At the r²SCAN level, FeRh2Zn (Fm-3m) shows a density of 10.24 g/cm³, an energy above competing phases of -27 meV/atom, a cohesive energy of 4.65 eV/atom and a states at Fermi level of 0.37 per eV per atom.
According to r²SCAN+rVV10, Cs3Mo5S10F3 (P-1) has a density of 4.71 g/cm³, an energy above competing phases of 41 meV/atom and a cohesive energy of 4.63 eV/atom.
According to r²SCAN, CrB2O6 (I41) has a net magnetic moment of 0.0 μB per atom.
According to r²SCAN+U, CoMo4O6(OH)2 (C2) has a density of 5.57 g/cm³.
According to r²SCAN+rVV10, SrFeSi (P4/nmm) has a largest atomic moment of 2.66 μB, a magnetisation of 0.00 T, a size of the spin polarisation at Fermi level of 0.0 % and a lead of parallel spins over the best other order of -67 meV per magnetic atom.
According to r²SCAN+U+rVV10, NaMnGeO4 (Pnma) has a density of 4.55 g/cm³ and an energy above competing phases of 27 meV/atom.
At the r²SCAN level, ordered Ba1.5Sr0.5CaWO6 (P1) shows a density of 6.48 g/cm³, an energy above competing phases of 8 meV/atom and a cohesive energy of 6.17 eV/atom.
At the r²SCAN level, Os2ReO6 (P2_1/c) shows a volume of 11 Å³ per atom.
At the r²SCAN+rVV10 level, InNbI8 (Cmcm) shows a density of 4.92 g/cm³, an energy above competing phases of 22 meV/atom and a cohesive energy of 2.64 eV/atom.
According to r²SCAN, LiMnS2 (C2/m) has a density of 3.23 g/cm³, a cohesive energy of 3.83 eV/atom and a states at Fermi level of 0.19 per eV per atom.
According to r²SCAN+U, LiReO4 (Fdd2) has a net magnetic moment of 0.0 μB per atom.
Measurements on K2MoO4 (C2/m) find a volume of 18.21 Å³/atom (diffraction). At the HSE level, K2MoO4 (Fd-3m) shows a volume of 18 Å³ per atom.
At the GGA-PBE level, TmNiBeSi (Cmc2_1) shows a formation energy of -0.6 eV per atom.
At the r²SCAN level, TaNF (C2/m) shows a density of 8.70 g/cm³.
At the PBEsol+DMFT at 600 K with a fixed double counting level, Li10Mn8Ni9Ge9 (I-4m2) (double counting: fixed, kelvin: 600) shows a magnetic ions' share of the states at the poorer edge of the gap by DMFT, taken as 0 if there is no gap or a wide band sets it of 0.0 %.
In experiments on CdTe (F-43m), the volume is 34.01 Å³/atom (diffraction). According to r²SCAN+rVV10, rock-salt CdTe (Fm-3m) has a volume of 28 Å³ per atom.
At the r²SCAN level, Mg7Si3Te (R3m) shows a formation energy of -0.2 eV per atom.
As measured, Cs2CoSiO4 (Cmc21) has a volume of 18.46 Å³/atom (diffraction). At the GGA-PBE level, Cs2CoSiO4 (I-4) shows a volume of 18 Å³ per atom.
According to HSE, CsPaO3 (Pm-3m) has a calculated band gap of 4.8 eV.
At the r²SCAN+rVV10 level, CsV2HS2 (Cmcm) shows a density of 3.18 g/cm³, an energy above competing phases of 454 meV/atom and a cohesive energy of 3.87 eV/atom.
According to an optimally tuned hybrid (PBE-based), Mg2H(BH4)3 (R32) has a calculated excess of the least direct gap over the band gap, by the optimally tuned hybrid of 0.53 eV, a tuned share of exact exchange at short range of 53.4 % and a spread of the Wannier function that it's tuned on of 1.27 Å².
According to r²SCAN+rVV10, CsNbCl3 (Fd-3m) has a largest altermagnetic splitting of 0.35 eV, a mean altermagnetic splitting of 0.047 eV and a lead of the best altermagnetic order over the best other of 2.4 meV per magnetic atom.
According to r²SCAN+rVV10, BiPoCl (P3m1) has a density of 7.48 g/cm³, an energy above competing phases of -35 meV/atom and a cohesive energy of 2.77 eV/atom.
At the GGA-PBE level, Co2PtAl4 (P4/mmm) shows a formation energy of -0.6 eV per atom.